First-principles data

DFT (r2SCAN) gives CuMg$_{2}$GaS$_{4}$ (space group I$\bar{4}$2m) a u$_{rms}$ of S along c at 298 K of 0.096 Å and an rms displacement of S perpendicular to c at 298 K of 0.098 Å.
DFT (r2SCAN) predicts that KNaNbOF$_{5}$ (space group Pna2$_{1}$) has a frequency of the strongest IR mode of 536 cm-1, an I$_{IR}$ of the strongest band of 474 km/mol, an infrared intensity sum of 2594 km/mol and a highest LO frequency of the IR-active modes of 959 cm-1.
r2SCAN+rVV10 and HSE06 gives RbFe$_{2}$Se$_{3}$ (space group Cmcm) a frequency of the strongest IR mode of 249 cm-1, an I$_{IR}$ of the strongest band of 324 km/mol, an infrared intensity sum of 568 km/mol and a highest LO frequency of the IR-active modes of 316 cm-1.
HSE06 + spin-orbit coupling gives BaSi2P2 (space group P42mc) a thermopower S (undoped, T = 900 K) of 89 uV/K.
HSE06 + spin-orbit coupling predicts that positive charge carriers (holes) in PbTe$_{2}$ (space group Pa$\bar{3}$) has a Seebeck coefficient S at T = 600 K and doping concentration 1e+18 cm⁻³ of 56 uV/K, a Seebeck coefficient S at T = 600 K and doping concentration 1e+19 cm⁻³ of 149 uV/K and a Seebeck coefficient S at T = 600 K and doping concentration 1e+20 cm⁻³ of 81 uV/K.
DFT (r2SCAN) predicts that Ca3C3Se (space group P-6m2) (remark: signs depend on the cell's orientation) has a r22 (electronic contribution) of 1.21 pm/V.
DFT (r2SCAN) predicts that luzonite-type In$_{0.25}$Ga$_{0.75}$P has a first moment of the normalized indium partial phonon density of states of 132 cm-1, a first moment of the normalized gallium partial phonon density of states of 174 cm-1 and a first moment of the normalized phosphorus partial phonon density of states of 312 cm-1.
DFT (r2SCAN) gives AgAsS2 (space group R-3) (remark: without LO-TO splitting) a highest optical phonon frequency at Γ of 386 cm-1.
DFT (r2SCAN) predicts that Mg6MnSe8 (space group Fm-3m) (at 300 K) has a 3rd-order/2nd-order force ratio in percent for thermal displacements with classical statistics of 21, a percent of heat-carrying phonon scattering due to four-phonon processes of 7 and a percentage contribution of tunneling to thermal conductivity of 9.
DFT (r2SCAN) predicts that orthorhombic FeS$_{2}$ has an rms displacement u$_{rms}$ of Fe along [100] at T = 298 K of 0.050 Å, a square root of the b-axis mean-square displacement of Fe at 298 K of 0.049 Å, a u$_{rms}$ of Fe along c at 298 K of 0.052 Å, an rms displacement u$_{rms}$ of S along [100] at T = 298 K of 0.056 Å, a square root of the b-axis mean-square displacement of S at 298 K of 0.054 Å and a u$_{rms}$ of S along c at 298 K of 0.057 Å.
HSE06 + spin-orbit coupling predicts that CB electrons in Ba$_{2}$YGaS$_{5}$ (space group P$\bar{1}$) has a peak τ-scaled power factor σS²/τ at 300 K of 3.7 ×10¹⁰ W/(m K² s), a peak τ-scaled power factor σS²/τ at 600 K of 10 ×10¹⁰ W/(m K² s) and a peak τ-scaled power factor σS²/τ at 900 K of 17 ×10¹⁰ W/(m K² s).
DFT (r2SCAN) predicts that LaCu2O4 (space group C2/c) has an rms displacement u$_{rms}$ of La along [100] at T = 298 K of 0.073 Å, a square root of the b-axis mean-square displacement of La at 298 K of 0.065 Å, a u$_{rms}$ of La along c at 298 K of 0.072 Å, an rms displacement u$_{rms}$ of Cu along [100] at T = 298 K of 0.076 Å, a square root of the b-axis mean-square displacement of Cu at 298 K of 0.060 Å and a u$_{rms}$ of Cu along c at 298 K of 0.076 Å.
r2SCAN + spin-orbit coupling predicts that positive charge carriers (holes) in Ba$_{4}$OCl$_{6}$ (space group P6$_{3}$mc) (remark: The holes are so heavy that they may hop rather than move in bands, which the calculation assumes) has a Seebeck coefficient S at T = 900 K and doping concentration 1e+18 cm⁻³ of 814 uV/K, a Seebeck coefficient S at T = 900 K and doping concentration 1e+19 cm⁻³ of 615 uV/K, a Seebeck coefficient S at T = 900 K and doping concentration 1e+20 cm⁻³ of 417 uV/K and a Seebeck coefficient S at T = 900 K and doping concentration 1e+21 cm⁻³ of 214 uV/K.
r2SCAN + spin-orbit coupling gives MgHfN$_{2}$ (space group I4$_{1}$/amd) an intrinsic σ/τ along the a axis at 600 K of 0.00010 ×10¹⁸ per Ω m s, an intrinsic σ/τ along the a axis at 900 K of 0.0076 ×10¹⁸ per Ω m s, a σ$_{cc}$/τ at zero doping and T = 600 K of 3.1e-05 ×10¹⁸ per Ω m s and a σ$_{cc}$/τ at zero doping and T = 900 K of 0.0023 ×10¹⁸ per Ω m s.
r2SCAN+rVV10 and r2SCAN gives HfZrS6 (space group Pm) an elastic constant C$_{44}$ of 20.3 GPa, an elastic constant C$_{55}$ of 11.3 GPa, an elastic constant C$_{66}$ of 34.9 GPa, an elastic constant C$_{15}$ of -0.2 GPa, an elastic constant C$_{25}$ of 0.7 GPa and an elastic constant C$_{35}$ of 1.8 GPa.
hybrid DFT (HSE06) gives RbBe$_{2}$(BO$_{3}$)F$_{2}$ (space group R32) a high-frequency dielectric constant of 2.13, a refractive index of 1.46, a Δn of 0.073, a reflectance in the transparent region below the gap of 0.035 and a high-frequency polarizability α$_{∞}$ of 7.34 Å³ per formula unit. Experimentally, it has a size of the birefringence of 0.078 (at 400 nm).